* selenious anhydride (SeO2) (P2_12_12_1, No. 19): LDA atomic volume 12.9 A^3/atom [experiment: SeO2 (P42/mbc): volume = 14.65 Å³/atom (173 K, diffraction)]
* W4GeSi7 (P4mm): r2SCAN+SOC atomic volume 13.6 A^3/atom
* ordered Sr0.5Ca0.5RuSi0.25Ge0.75 (I4mm, No. 107), (001) in-plane biaxial strain of +1.6%: r2SCAN atomic volume 22.1 A^3/atom
* Si3C (Imm2, No. 44), (001) in-plane biaxial strain of -1.5%: vdW-DF3-opt2 atomic volume 14.7 A^3/atom
* ordered In0.75Ga0.25Sb (I-42m, No. 121): PBEsol atomic volume 33.0 A^3/atom
* TiNbCoAl5 (P4/mmm, No. 123): BEEF-vdW atomic volume 15.2 A^3/atom
* Ti2CuPdGa2 (P-6m2, No. 187): PBEsol atomic volume 14.5 A^3/atom
* ordered Cd0.4Hg0.4Zn0.2S (I-4m2, No. 119): vdW-DF-cx atomic volume 24.4 A^3/atom
* ordered Mn3In0.5Ga0.5C (Fm-3m, No. 225), -2% uniaxial strain parallel to [001]: r2SCAN atomic volume 12.9 A^3/atom
* Mo2InGaO8 (Imm2): r2SCAN atomic volume 11.3 A^3/atom
* RbLiCd3O4 (Cm, No. 8), +1% uniaxial strain parallel to [010]: PBEsol atomic volume 15.3 A^3/atom
* SnBi4S7 (P-3m1), -2.4% uniaxial strain along [11-20]: vdW-DF2 atomic volume 28.6 A^3/atom